{"formula": "rhombohedral ZnMgSeTe", "sg": "R3m", "xc": "PBEsol", "calculated band-gap energy [eV]": 1.52}
{"formula": "LaVN2", "sg": "P3121", "case": "(10-10) surface, 11.2 Å film", "xc": "HSE12s", "calculated band-gap energy [eV]": 0.00}
{"formula": "tetragonal CoSmSb2", "sg": "P4/nmm", "xc": "PBEsol", "calculated band-gap energy [eV]": 0.00}
{"formula": "CoCu2Al3", "sg": "P3m1", "case": "(11-20) surface, 6.8 Å film", "xc": "HSE06", "calculated band-gap energy [eV]": 0.00}
{"formula": "hexagonal yttrium phosphate (YPO4)", "sg": "P6222", "xc": "LDA", "calculated band-gap energy [eV]": 4.49, "measured": "YPO4 (I41/amd): optical gap = 8.55 eV (powder, 7 K, exciton peak in VUV luminescence excitation spectrum)"}
{"formula": "monoclinic Cr2Nb2Ti3", "sg": "C2/m", "xc": "LDA", "calculated band-gap energy [eV]": 0.00}
{"formula": "orthorhombic BaSrCdPBi", "sg": "Cmc21", "xc": "r2SCAN+SOC", "calculated band-gap energy [eV]": 0.24}
{"formula": "monoclinic Zn2AgCuRb2S4", "sg": "C2/m", "xc": "rSCAN", "calculated band-gap energy [eV]": 2.38}